DFT results

Crystal  Symmetry  lab value  Theory  Remark  Result
CoS2O6  R-3  -  r2SCAN+U  -  ΔE_f -1.40 eV atom⁻¹
InLuRb2Br6  Pc  -  DD-r2SCANH with spin-orbit coupling  -  DD-r²SCANH direct–fundamental gap difference E_g,dir − E_g 0.14 eV
Mn4Li5O10  C2  -  r2SCAN+U  the magnetic order is undecided  magnetization M 0.68 μB/atom
Fe7Sb  Im-3m  -  r2SCAN meta-GGA  -  density 8.24 g/cm³; energy above the convex hull of competing phases 69 meV/atom; E_coh per atom 4.33 eV atom⁻¹; electronic density of states at the Fermi level N(E_F) 0.43 per eV per atom
zircon-type CrLuO4  -  -  r2SCAN+U  -  gravimetric capacity when filled with Li 90 mAh/g; average Li intercalation voltage 2.75 V
Fe2Ba3O6  I4/mmm  -  r2SCAN+U  -  density 5.98 g/cm³; energy above the convex hull of competing phases -15 meV/atom
vanadium dioxide  P21/c  volume 9.79 Å³/atom (diffraction)  r2SCAN+U  -  mean atomic volume 11.0 Å3/atom
NO3I  P-1  -  r2SCAN+rVV10  -  magnetization M 0.00 μB/atom
Fe3O(BO3)2  P-1  -  r2SCAN+U  -  mean atomic volume 12.8 Å3/atom
CoMoP2  P63/mmc  -  r2SCAN meta-GGA  -  shear modulus 129 GPa; Young's modulus (Y) 324 GPa
CsNiO2  Fd-3m  -  r2SCAN+U  -  ΔE_f -1.14 eV atom⁻¹
Sr(NH3)2Cl2  C2/m  -  r2SCAN+rVV10  -  mean atomic volume 15.2 Å3/atom
TiNiN2  I41/amd  -  r2SCAN meta-GGA  -  density 6.09 g/cm³; E_coh per atom 5.64 eV atom⁻¹
Ag3CoF6  C2/m  -  r2SCAN+U  -  density 5.43 g/cm³; energy above the convex hull of competing phases 87 meV/atom
CuVF8  P-1  -  r2SCAN+U  -  ΔE_f -2.20 eV atom⁻¹
Zn3As2  P-4m2  -  HSE06 hybrid DFT  -  magnetization M 0.00 μB/atom
LiMgH3  R-3  -  r2SCAN meta-GGA  -  mean atomic volume 9.6 Å3/atom
Al4Zn4Fe4Zr  I4/mmm  -  r2SCAN meta-GGA  -  mean atomic volume 14.1 Å3/atom
PtK2Te2  Immm  -  HSE06 hybrid DFT  -  theoretical minimum direct energy gap 2.18 eV
Pb3I5Br  P-1  -  DFT (PBE)  -  ΔE_f -0.70 eV atom⁻¹
LuRb2Cl5  C2/m  -  DFT (PBE)  -  magnetization M 0.00 μB/atom
Ag2BaO4  I41/a  -  r2SCAN meta-GGA  -  mean atomic volume 15.1 Å3/atom
YNa3O3  Pm-3m  -  r2SCAN meta-GGA  -  magnetization M 0.00 μB/atom
AlNiTi  P-62m  -  r2SCAN meta-GGA  -  mean atomic volume 13.9 Å3/atom
cubic Laves phase PbAu2  -  band gap 0 eV (a metal, no gap)  r2SCAN meta-GGA  -  theoretical electronic band gap 0.00 eV
Hg2KCl3  P4/nmm  -  r2SCAN+rVV10  -  density 5.60 g/cm³; energy above the convex hull of competing phases 83 meV/atom; E_coh per atom 2.23 eV atom⁻¹
BiFeSiO5  C2/c  -  r2SCAN meta-GGA  -  magnetization M 0.00 μB/atom
Rb3SbSe3  P213  volume 37.37 Å³/atom (diffraction)  HSEsol  -  mean atomic volume 36.9 Å3/atom
Mn4KAsSe3  Amm2  -  r2SCAN meta-GGA  -  ΔE_f -0.90 eV atom⁻¹
3R-molybdenum sulfide selenide  -  -  r2SCAN+D4  -  density 5.93 g/cm³; energy above the convex hull of competing phases 3 meV/atom
Mn4P2S  R-3m  -  r2SCAN+rVV10  -  magnetization M 0.00 μB/atom
Ru7Ce3Si6  Cmmm  -  r2SCAN meta-GGA  -  ΔE_f -0.85 eV atom⁻¹